1. NbO [Pm-3m], +1.5% uniaxial strain along [111]: LDA volume per atom 12.0 Å³ per atom; vs experiment: unstrained NbO (Pm-3m): volume = 12.44 Å³/atom (diffraction)
2. In₃Ga₅N₇Sb [Pm]: PBEsol volume per atom 15.5 Å³ per atom